Simulation summary

ZrSn3S7Te (space group P3m1), +1.6% uniaxial strain along [1-100], other dimensions held by rev-vdW-DF2 → density of states N(E) averaged over approximately EF ± 0.4 eV 0.207 states/eV per atom, energy relative to the unstrained structure 1.719 meV atom⁻¹, uniaxial stress σ (positive in tension) 1.528 GPa
intermetallic NbRhPtPd (space group P4mm, no. 99) by DFT-LDA → density of states N(E) averaged over approximately EF ± 0.4 eV 0.927 states/eV per atom
intermetallic Zr10CrW (space group P-1, no. 2), +1.6% biaxial strain in the (001) plane by r²SCAN → density of states N(E) averaged over approximately EF ± 0.4 eV 1.285 states/eV per atom, energy relative to the unstrained structure 5.538 meV atom⁻¹, average in-plane stress (σxx + σyy)/2 (tensile > 0) 2.372 GPa
Pb4GeSi7 (space group P3m1, no. 156), at 4 GPa by HSE (remark: doubtful: the cell's symmetry or starting geometry may have kept it from a lower structure) → density of states N(E) averaged over approximately EF ± 0.4 eV 0.327 states/eV per atom
intermetallic Fe2Al3Sn (space group Fd-3m, no. 227) by BEEF-vdW → density of states N(E) averaged over approximately EF ± 0.4 eV 0.762 states/eV per atom
Ag2InSeS2 (space group Cc, no. 9), +3% biaxial strain in the (001) plane, other dimensions held by WC (remark: doubtful: the average over energy may be far from the value at the Fermi level itself, and can even change the other way) → density of states N(E) averaged over approximately EF ± 0.4 eV 0.519 states/eV per atom
yttrium titanium nitride Y5Ti3N8 (space group I4/mmm, no. 139), C2/m order with 58% unlike pairs by HSE03 → density of states N(E) averaged over approximately EF ± 0.4 eV 0.231 states/eV per atom
CrTa4NbB6 (space group P2/m) by MS1 → density of states N(E) averaged over approximately EF ± 0.4 eV 0.273 states/eV per atom
lanthanum silver selenide La4AgSe7 (space group C2/m, no. 12) by r²SCAN → density of states N(E) averaged over approximately EF ± 0.4 eV 0.069 states/eV per atom
Cd3Se2Te (space group P2/m, no. 10) by r²SCAN → density of states N(E) averaged over approximately EF ± 0.4 eV 0.227 states/eV per atom
VWS3Se (space group P3m1, no. 156), at 2 GPa by DFT-LDA → density of states N(E) averaged over approximately EF ± 0.4 eV 0.423 states/eV per atom, DOS spin polarization near EF -3.88 %, highest spin moment of any atom 0.373 Bohr magnetons
nickel molybdenum oxide Ni2Mo3O8 (space group P6_3mc, no. 186) by r²SCAN (remark: doubtful: this method may have relaxed the cell to another structure than the given one) → density of states N(E) averaged over approximately EF ± 0.4 eV 0.261 states/eV per atom, DOS spin polarization near EF -63.65 %, highest spin moment of any atom 1.647 Bohr magnetons [lab value: ordered moment = 1.47 μB (hexagonal, polar honeycomb M2Mo3O8 type, single crystal, for Ni, 2 K, single-crystal neutron diffraction)]
intermetallic MnNi2 (space group C2/m, no. 12), +1.5% uniaxial strain along [010] by r²SCAN → density of states N(E) averaged over approximately EF ± 0.4 eV 1.003 states/eV per atom, highest spin moment of any atom 3.645 Bohr magnetons
niobium telluride NbTe2 (space group P-6m2, no. 187), -3% uniaxial strain along [1-100] by OFR2 → density of states N(E) averaged over approximately EF ± 0.4 eV 0.780 states/eV per atom
Cu2Cr3SbS8 (space group R-3m, no. 166) by GGA-PBEsol → density of states N(E) averaged over approximately EF ± 0.4 eV 0.385 states/eV per atom, DOS spin polarization near EF 53.84 %, GH 42.61 GPa, isotropic Young's modulus in the Voigt–Reuss–Hill (VRH) scheme 111.4 GPa, C11 144.1 GPa, C12 63.29 GPa
lutetium cobalt copper carbide LuCo3CuC (space group P6/mmm, no. 191), -0.8% uniaxial strain along [0001] by GGA-PBEsol → density of states N(E) averaged over approximately EF ± 0.4 eV 0.969 states/eV per atom, energy relative to the unstrained structure 0.787 meV atom⁻¹, uniaxial stress σ (positive in tension) -2.557 GPa